Calculated properties

According to GFN1-xTB (tight binding), R8 germanium has a bulk modulus of 60 GPa. Measurements on Ge (diamond cubic, Fd-3m) find a bulk modulus of 77 GPa.

At the PET-OMAD-S (machine-learned potential) level, TaNbVC2 (space group R3m) shows a bulk modulus of 230 GPa.

At the SevenNet-0 (machine-learned potential) level, Cs2FI (space group #127) shows a bulk modulus of 16 GPa.

At the DFT-PBEsol level, WTaFe2 (space group Fm-3m) shows a bulk modulus of 261 GPa.

At the MACE-MPA-0 (machine-learned potential) level, GaAg2LuO4 (space group #1) shows a bulk modulus of 122 GPa.

At the PET-MAD-S 1.6 (machine-learned potential) level, TaSi7C8 (space group #160) shows a bulk modulus of 205 GPa.

At the SevenNet-l3i5 (machine-learned potential) level, Lu3GaO6 (space group #146) shows a bulk modulus of 156 GPa.

According to PET-OMAD-S (machine-learned potential), Ca2Sb (space group #139) (on the lattice of La2Sb) has a bulk modulus of 28 GPa.

At the DFT (LDA) level, β′-ZnAg (space group #221) shows a bulk modulus of 139 GPa.

According to PET-OMat-S (machine-learned potential), Au3Cu (space group #221) has a bulk modulus of 138 GPa.

At the PET-OMat-S (machine-learned potential) level, ordered W0.5Mo0.5O3 (space group #4) shows a bulk modulus of 63 GPa.

According to SevenNet-0 (machine-learned potential), CePbCuO4 (space group I4mm) has a bulk modulus of 39 GPa.